Formula	Space group	System	measured	Theory	Remark	Result
Ti2CrRh(110) slab	No. 123	8.5 Å film	-	r2SCAN	-	mean distance to the closest neighbouring atom 2.600 Å; slab thickness between the outermost nuclei 6.600 Å; minimum atomic pair distance r_min 2.560 Å
Ge2Si	P21	-	-	TPSS	-	theoretical band gap 0.76 eV
Ti5Ge3	No. 193	gold replacing titanium (Au_Ti) (15-fold site), 1 in 20	-	r2SCAN+D3(BJ)	-	substitutional energy 1.53 eV
RbSbF3Br(010) slab	No. 2	6.8 Å film	-	r2SCAN	-	theoretical band gap 4.28 eV
BaSrCrO4(010) slab	No. 11	11.5 Å film	-	HSEsol	-	E_vac − E_VBM 4.78 eV
ordered W0.75Mo0.25Se1.5Te0.5	No. 25	antimony replacing tellurium (Sb_Te), 1 in 4	-	r2SCAN+D3(BJ)	-	a-axis lattice constant 3.355 Å; cell length b 13.54 Å; c 5.760 Å; average nearest-neighbor distance at the 3-coordinate dopant site 2.753 Å; volume change per atom -0.042 %
TaNi	No. 194	-	-	HSE06	-	electronic DOS in a window of about ±0.4 eV centered on the Fermi energy 0.736 states/eV per atom
Pb5Sn2S5Se2	Cm	Bi substituting for Pb (site 1 of 5), 1 in 15	-	MS2	doubtful: it includes the strain energy of another functional's geometry	substitutional energy 1.00 eV
Ba2BiI	R-3m	-	-	r2SCAN+D4+SOC	-	average electron effective mass 0.39 m0
Ga2Sn2Bi	I4/mmm	(101) surface, 11.2 Å film	-	PBEsol+D3(BJ)	-	theoretical band gap 0.00 eV
Te4O4SeS3	No. 8	-	-	rev-vdW-DF2	doubtful: it relaxed to a cell whose proportions differ from the given one's by over 8%	formation energy per atom -0.56 eV per atom
MgScAu2	Fm-3m	-	-	LDA	-	electronic DOS in a window of about ±0.2 eV centered on the Fermi energy 0.530 states/eV per atom; average electron speed at the Fermi level 7.051 10⁵ m/s
Ti2TaSi5Ge	P1	-	-	PET-OMAD-S (machine-learned potential)	-	G_VRH 104.9 GPa; VRH Young's modulus 254.6 GPa; largest normal-mode wavenumber at the simulation cell's Brillouin-zone center 379.9 cm^-1; ΔE_mix vs. C222 Ti2TaGe6 and C222 Ti2TaSi6 6.199 meV per atom; isotropic Poisson ratio (VRH) 0.214; longitudinal sound velocity v_l (polycrystalline) 6.737 km/s
Hf5C4N	-	(100) film, about 11 Å thick ({310} on the underlying cubic axes)	-	r2SCAN	-	electronic DOS in a window of about ±0.2 eV centered on the Fermi energy 0.120 states/eV per atom
TiMoCo6	Pmm2	neutral Co-on-Ti antisite, 32-atom cell, from the pure elements	-	r2SCAN	doubtful	formation energy 1.31 eV
AgZn2GaS4	-	(100) film, about 11 Å thick ({110} on the underlying tetragonal axes), with O for the outermost S	-	HISS+SOC	-	theoretical band gap 3.62 eV
ordered Sn0.25Si0.25Ge0.5	No. 1	arsenic replacing germanium (As_Ge) (site 8 of 8), 1 in 16	-	PBEsol	-	theoretical E_LUMO − E_HOMO 0.000 eV
luzonite Cu3AsS4	-	mercury replacing copper (Hg_Cu) (site 1 of 2), 1 in 15	-	PBEsol+D3	-	electronic DOS in a window of about ±0.4 eV centered on the Fermi energy 0.253 states/eV per atom
Ti3InO	No. 63	neutral oxygen vacancy (V_O), 30-atom cell	-	HSE06	-	electronic DOS in a window of about ±0.4 eV centered on the Fermi energy 0.508 states/eV per atom
Y3Pd	No. 62	-	band gap 0 eV (metallic, no gap)	HSE06	-	theoretical band gap 0.00 eV
Sn5HgSe6(010) slab	No. 12	18.8 Å film	-	LDA	doubtful: it includes the strain energy of another functional's geometry	γ_surf 0.56 J m-2
CaIrGa4	Pmma	(001) surface, 20.7 Å film	-	HISS	-	theoretical band gap 0.00 eV
PdAu2In(100) slab	No. 119	4.1 Å film	-	r2SCAN	-	electronic DOS in a window of about ±0.2 eV centered on the Fermi energy 0.461 states/eV per atom
AgAuSn2Sb2	No. 29	-	-	PBEsol	-	mean atomic volume 24.9 Å3/atom
Ba5Bi2P	No. 2	germanium replacing bismuth (Ge_Bi), 1 in 8	-	HSE06	-	electronic DOS in a window of about ±0.4 eV centered on the Fermi energy 0.468 states/eV per atom
Hf5Te4	No. 87	-	-	MVS	-	electronic DOS in a window of about ±0.4 eV centered on the Fermi energy 0.548 states/eV per atom
InMnF3	No. 12	-	-	PBEsol	not the ground state; doubtful: it relaxed to a cell whose proportions differ from the given one's by over 8%	total magnetic moment per atom 1.00 μB/atom
YPt2Ni3	No. 191	-	-	PBEsol	-	electronic DOS in a window of about ±0.4 eV centered on the Fermi energy 1.057 states/eV per atom
Ca5ZnPb3(10-10) slab	No. 193	8.1 Å film	-	r2SCAN+SOC	-	electronic DOS in a window of about ±0.2 eV centered on the Fermi energy 0.756 states/eV per atom
CoAsO4	Pnc2	-	-	r2SCAN	-	a-axis lattice constant 4.718 Å; cell length b 4.246 Å; c 5.261 Å
ordered NbMoS1.5Se2.5	No. 156	chromium replacing niobium (Cr_Nb) (site 2 of 2), 1 in 6	-	rVV10	-	substitutional energy 1.16 eV
Ta2Mo2CN3	No. 156	-	-	r2SCAN	-	electronic DOS in a window of about ±0.4 eV centered on the Fermi energy 0.316 states/eV per atom